Calculated properties

When Al5N2PAs2 (R3m, no. 160) (R3m order with 30% unlike pairs) is calculated with r2SCAN, the V/N is 17.0 Å³/atom. When B2 AgSc is calculated with PET-OMAD-S (machine-learned potential), the bulk modulus B_0 is 86 GPa. We ran QSGW on N (Cmcm, no. 63) and found that its theoretical smallest valence-to-conduction band gap at the same k-point is 14.96 eV. Measurements on N2 (Pa-3) find an optical gap of 8.5 eV (film, 6 K, VUV absorption). We ran HSE06 on Ga8P7Sb (I-42m, no. 121) (-0.8% biaxial strain in the (001) plane) and found that its theoretical smallest valence-to-conduction band gap at the same k-point is 1.939 eV. When InGaScBN4 (Pm, no. 6) is calculated with HSE06, the V/N is 11.5 Å³/atom. When NiPt2Fe (P4/mmm, no. 123) (+4.5% shear strain between [110] and [001]) is calculated with PBEsol, the total magnetic moment per atom is 1.17 μB/atom. We ran mBEEF on MoTi6Nb (P4/mmm, no. 123) (on the lattice of NbW6Mo) and found that its density of states within about 0.2 eV of the Fermi energy is 1.875 states/eV per atom. We ran PBEsol on CoRh2Mo (Cmcm, no. 63) and found that its density of states within about 0.2 eV of the Fermi energy is 0.924 states/eV per atom, its spin polarization near the Fermi level is 5.67 % and its largest local magnetic moment (spin contribution) is 0.275 μ_B. We ran LDA on C6H8P2 (P21/c, no. 14) and found that its m_e* is 0.49 m_0. We ran PBEsol on AuLaO2 (Pnnm, no. 58) (+0.5% biaxial strain in the (010) plane) and found that its theoretical smallest valence-to-conduction band gap at the same k-point is 2.192 eV. We ran HLE17 on C26H10F2N4S2 (P-1) (remark: doubtful) and found that its direction-averaged hole mass m_h (harmonic mean) is 2.486 m_0. When KLiZn3O4 (Cm) (+1.5% biaxial strain in the (001) plane) is calculated with r2SCANh, the theoretical bandgap energy is 3.02 eV. We ran r2SCAN on Co6TaHf2Sc3 (Cmmm, no. 65) and found that its formation energy per atom is -0.37 eV/atom. When CdTlSbBr6 (P312, no. 149) is calculated with LDA (remark: doubtful: it includes the strain energy of another functional's geometry), the formation energy per atom is -0.97 eV/atom. When Co8Fe (I4/mmm, no. 139) (+2% uniaxial strain along [100]) is calculated with r2SCAN, the density of states within about 0.2 eV of the Fermi energy is 0.695 states/eV per atom, the spin polarization near the Fermi level is -64.47 % and the largest local magnetic moment (spin contribution) is 2.830 μ_B. We ran r2SCAN on CrHfF6 (I4/mmm) (at 3 GPa) and found that its total magnetic moment per atom is 0.50 μB/atom. We ran MACE-MPA-0 (machine-learned potential) on GaAu4Eu2Ge3 (P-4m2, no. 115) and found that its Voigt–Reuss–Hill shear modulus is 20.95 GPa, its VRH-averaged elastic modulus E is 57.64 GPa, its elastic stiffness coefficient c11 is 107.3 GPa, its elastic stiffness coefficient c12 is 49.67 GPa, its elastic stiffness coefficient c13 is 69.90 GPa and its elastic stiffness coefficient c33 is 106.7 GPa. We ran PBEsol on Cs2LiFeC6N6 (Fm-3m) and found that its density of states within about 0.4 eV of the Fermi energy is 0.260 states/eV per atom, its spin polarization near the Fermi level is -91.90 % and its largest local magnetic moment (spin contribution) is 0.866 μ_B. We ran PBEsol on InZr2N MAX phase (+1% uniaxial strain along [0001]) and found that its density of states within about 0.2 eV of the Fermi energy is 0.405 states/eV per atom, its strain energy is 0.914 meV per atom and its uniaxial stress (+ tensile, − compressive) is 1.731 GPa. We ran HSE06 on ZnPb4S2Se3 (R-3m, no. 166) (remark: doubtful: the cell is unstable against strain in DFT) and found that its elastic stiffness coefficient c11 is 57.00 GPa, its elastic stiffness coefficient c12 is 71.52 GPa, its elastic stiffness coefficient c13 is 43.34 GPa, its elastic stiffness coefficient c33 is 88.83 GPa and its elastic stiffness coefficient c44 is 17.94 GPa. When Te2SeSO8 (Cm) (-0.8% uniaxial strain along [100]) is calculated with HSE06, the V/N is 15.5 Å³/atom. We ran mBEEF on ZnNiY2 (P21/m, no. 11) (+1.6% uniaxial strain along [001], other dimensions held) and found that its density of states within about 0.2 eV of the Fermi energy is 0.884 states/eV per atom. When ZrHfBa2Sb4 (P2/m, no. 10) is calculated with PBEsol, the V/N is 31.0 Å³/atom. We ran HSE06 on hexagonal Ni3N (+0.5% uniaxial strain along [1-100]) and found that its theoretical bandgap energy is 0.00 eV. When CdTiO3 (Pna21) (-1.5% biaxial strain in the (010) plane) is calculated with PBEsol, the V/N is 10.8 Å³/atom. When unstrained CdTiO3 (Pna21) is measured, the volume is 11.03 Å³/atom (diffraction). When AlGaO3 (Cmcm, no. 63) is calculated with PBEsol, the V/N is 8.8 Å³/atom. We ran PET-MAD-S 1.6 (machine-learned potential) on SnPb5Se3S3 (P4/mmm, no. 123) and found that its Voigt–Reuss–Hill shear modulus is 24.94 GPa, its VRH-averaged elastic modulus E is 64.47 GPa, its elastic stiffness coefficient c11 is 84.69 GPa, its elastic stiffness coefficient c12 is 54.36 GPa, its elastic stiffness coefficient c13 is 16.85 GPa and its elastic stiffness coefficient c33 is 120.7 GPa. We ran EAM (force field) on Co4WTa5 (P4/mmm, no. 123) (remark: without LO-TO splitting) and found that its highest-frequency Γ mode without LO–TO splitting is 224 1/cm. When L10 FeNi (P4/mmm, no. 123) is calculated with WC (remark: not the ground state), the density of states within about 0.4 eV of the Fermi energy is 1.244 states/eV per atom and the largest local magnetic moment (spin contribution) is 2.310 μ_B. As measured, Fe0.5Ni0.5 (alloy, Fm-3m) has an ordered moment of 2.54 μB (single crystal, for Fe, 300 K, disordered, neutron scattering). We ran rVV10 on WS2 (P-6m2, no. 187) and found that its m_e* is 0.64 m_0. When Np (P4/nmm, no. 129) (+1% biaxial strain in the (001) plane) is calculated with r2SCAN (remark: without LO-TO splitting), the highest-frequency Γ mode without LO–TO splitting is 140 1/cm. When CsCl-type AlFe is calculated with AM05 (remark: doubtful: it includes the strain energy of another functional's geometry), the formation energy per atom is -0.37 eV/atom. Experiment gives it a formation enthalpy of -50 kJ/mol (B2).